Calculated properties

GGA-PBE predicts that Ti2W5 (space group Fmmm) (+2% uniaxial strain along [100]) has a density of states within about 0.2 eV of the Fermi level of 0.850 states/eV per atom.
GGA-PBEsol gives Sb₂Ga₂PAs₃ (space group R3m) a density of states within about 0.2 eV of the Fermi level of 0.317 states/eV per atom.
MS2 predicts that Na2Mn2PAs (space group P4mm) has a net moment of 0.00 μB per atom.
GGA-PBEsol gives NaMg₁₄Nb (space group P6̄m2) (-1.5% (112̄0) biaxial strain) a theoretical band gap of 0.00 eV.
HSE06 predicts that an atomically thin sheet of platinum diselenide has an ionization potential of 6.22 eV.
GGA-PBEsol predicts that Zr₄AgCu (space group C2/m) (+2.25% (010) biaxial strain) has a density of states within about 0.2 eV of the Fermi level of 0.700 states/eV per atom, an energy relative to the unstrained cell of 10.64 meV/atom and a mean in-plane stress, positive in tension of 3.878 GPa.
GW (G0W0 from LDA) predicts that HfZrSe₄ (space group P4̄m2) has a theoretical smallest direct gap of 0.631 eV.
r²SCAN predicts that rutile WO2 (space group P42/mnm) has a volume of 11.0 Å³ per atom. Measurements on WO2 (P21/c) find a volume of 11.09 Å³/atom (diffraction).